AlRhHf(001) surface in No. 62, d_slab = 11.2 Å
functional: DFT-r2SCAN
theoretical E_gap: 0.0 eV

CuNiYSi2(100) surface in No. 119, d_slab = 5.9 Å
functional: DFT-PBEsol
theoretical E_gap: 0.0 eV

Hf5TaFe4 in P4/mmm, (110) surface, 4.4 Å film
functional: PBEsol+DMFT
theoretical E_gap: 0.0 eV

Zn4As5P3 in No. 1
functional: evGW0@r2SCAN
theoretical E_gap: 2.0 eV

Al4Cu2Co, (100) surface slab, thickness ≈ 12 Å, indices referred to the ordered cell, Sn substituted for the outermost Al
functional: optB88-vdW
theoretical E_gap: 0.0 eV

BaSr3Zn2 in P4mm, (110) surface, 8.3 Å film
functional: DFT-HSE06
theoretical E_gap: 0.0 eV

Zn2PAt(110) surface in No. 122, d_slab = 8.5 Å
functional: DFT-HSE06
theoretical E_gap: 2.8 eV

HfGe2, (100) film, about 8 Å thick
functional: DFT-PBEsol
theoretical E_gap: 0.0 eV

Ni5Pt4, (100) surface slab, ~8 Å slab cut parallel to {110} of the cubic parent structure, with Fe occupying the outermost Ni sites
functional: DFT-r2SCAN
theoretical E_gap: 0.0 eV

α-Ti in P63/mmc, (10-11) surface, 11.0 Å film
functional: DFT (LDA)
theoretical E_gap: 0.0 eV
experimental value: bulk Ti (P63/mmc): band gap = 0 eV (a metal, no gap)

Na2C2PN in No. 25
functional: SCAN0
theoretical E_gap: 4.3 eV

Al2Ga2InB3P8 in No. 3
functional: DD-RSH-CAM
theoretical E_gap: 1.3 eV

In2Rh3Mg(10-10) surface in No. 164, d_slab = 7.7 Å
functional: r2SCAN+SOC
theoretical E_gap: 0.0 eV

Hg2Zn2BeTe5 in No. 1
functional: DFT-HSE06
theoretical E_gap: 1.6 eV

WNbS3Se in No. 6
functional: r2SCAN+D3(BJ)
theoretical E_gap: 0.0 eV

Sn3K2Te5(010) surface in No. 12, d_slab = 9.0 Å
functional: DFT-HSE06
theoretical E_gap: 0.6 eV

PdZr2H2(100) surface in No. 139, d_slab = 6.3 Å
functional: r2SCAN+D3(BJ)-ATM
theoretical E_gap: 0.0 eV

Sn7Cu4Ni2Sb in No. 6
functional: DFT-PBEsol
theoretical E_gap: 0.0 eV

PbFCl-type NdSF(100) surface, d_slab = 5.8 Å
functional: DFT-HSE06
theoretical E_gap: 2.5 eV
experimental value: bulk NdSF (tetragonal, PbFCl type, P4/nmm): optical gap = 2.6 eV (diffuse reflectance)

bcc Fe in Im-3m, (110) surface, 9.9 Å film
functional: DFT (LDA)
theoretical E_gap: 0.0 eV
experimental value: bulk Fe (Im-3m): band gap = 0 eV (a metal, no gap)

La5In3 in I4/mcm, (101) surface, 13.8 Å film
functional: DFT-r2SCAN
theoretical E_gap: 0.0 eV

ZnY6Se5(010) surface in No. 12, d_slab = 12.1 Å
functional: DFT (LDA)
theoretical E_gap: 0.0 eV

AuRuTa(110) surface in No. 107, d_slab = 9.3 Å
functional: DFT-HSE06
theoretical E_gap: 0.0 eV

Ag3Cs3As2 in No. 166
functional: DSH
theoretical E_gap: 2.4 eV